First-principles data

At the PBEsol level, PbZnTe2 in R-3m shows a formation energy per atom of -0.23 eV/atom.
At the PET-OMat-S (machine-learned potential) level, Co$_{4}$RuSi$_{5}$ in Cmmm shows a formation energy per atom of -0.42 eV/atom.
According to SOGGA11, SnFeLaN in P4/nmm (FM) (remark: doubtful: it includes the strain energy of another functional's geometry) has a formation energy per atom of -0.55 eV/atom.
At the rev-vdW-DF2 level, Ge$_{2}$TeSe$_{6}$ in C2/m shows a formation energy per atom of -0.08 eV/atom.
At the LDA level, Cr$_{3}$Ta$_{3}$Ge$_{2}$ in R32 (remark: doubtful: it includes the strain energy of another functional's geometry) shows a formation energy per atom of -0.14 eV/atom.
According to MACE-MPA-0+D3(BJ) (machine-learned potential), SnMg$_{4}$SiO$_{8}$ in P3m1 has a formation energy per atom of -2.64 eV/atom.
At the HSE06 level, RbMgAuTe2 in Cmme (remark: doubtful: it includes the strain energy of another functional's geometry) shows a formation energy per atom of -0.87 eV/atom.
According to r²SCAN+rVV10, PtSn$_{2}$Se$_{5}$S in Cm (remark: doubtful: it includes the strain energy of another functional's geometry) has a formation energy per atom of -0.48 eV/atom.
According to r²SCAN, Al$_{3}$Co$_{5}$ in Cmmm (remark: doubtful) has a formation energy per atom of -0.41 eV/atom.
According to r²SCAN, Si$_{3}$CGe$_{2}$ in P-4m2 has a formation energy per atom of 0.27 eV/atom.
At the vdW-DF2 level, Al$_{5}$IrPdSr in Imm2 (remark: doubtful: it includes the strain energy of another functional's geometry) shows a formation energy per atom of -0.70 eV/atom.
According to LDA, NaClF$_{6}$ in R-3 has a formation energy per atom of -1.39 eV/atom.
According to r²SCAN, AgCNO in Pnnm has a formation energy per atom of -0.21 eV/atom.
According to PBEsol, TiMoCo5Pt in Pmm2 has a formation energy per atom of -0.28 eV/atom.
According to LDA, BiSnAs$_{2}$ in R3m has a formation energy per atom of 0.04 eV/atom.
According to rVV10, Ni3Sn in I4/mmm (remark: doubtful: it includes the strain energy of another functional's geometry) has a formation energy per atom of -0.10 eV/atom. Measurements on Ni3Sn (P63/mmc) find a formation enthalpy of -93.8 kJ/mol, or -0.243 eV per atom.
According to N12, CuAg3Au3In5 in P3m1 has a formation energy per atom of 0.03 eV/atom.
At the r²SCAN level, Ta2V2CrRh in P-1 shows a formation energy per atom of -0.12 eV/atom.
According to HSE06, Ni2CuAl6 in Immm has a formation energy per atom of -0.39 eV/atom.
At the r²SCAN level, Hg4STe3 in R3m shows a formation energy per atom of -0.16 eV/atom.
At the MACE-MPA-0 (machine-learned potential) level, Hf3Cr2In3 in Immm (remark: not the ground state; doubtful: it relaxed to a cell whose proportions differ from the given one's by over 8%) shows a formation energy per atom of 0.06 eV/atom.
According to HSE06+D3(BJ), C9H8BrNS in P-1 (remark: doubtful: it includes the strain energy of another functional's geometry) has a formation energy per atom of 0.03 eV/atom.
At the PBEsol level, In$_{8}$AuSc$_{2}$ in P4/mmm shows a formation energy per atom of -0.29 eV/atom.
At the r²SCAN level, Ti3TaCo4Si4 in Pmm2 (remark: doubtful: it includes the strain energy of another functional's geometry) shows a formation energy per atom of -0.37 eV/atom.